Computed values

RPBE run on cubic lithium cadmium chloride Li6CdCl8 (#225) (remark: without LO-TO splitting) finished: ω_max(Γ) = 368 cm⁻¹
GGA-PBE run on γ-copper(I) iodide (#216) (remark: without LO-TO splitting) finished: ω_max(Γ) = 127 cm⁻¹ [experimental value: highest zone-centre phonon 133 cm⁻¹ (single crystal, 80 K, Raman)]
PET-OMAD-S (machine-learned potential) run on rhombohedral intermetallic NbAg (#166) finished: ΔH_f = 0.25 eV/atom
GGA-PBEsol run on AlB2N2P (Imm2) finished: density of states N(E) averaged over approximately E_F ± 0.2 eV = 0.096 states/eV per atom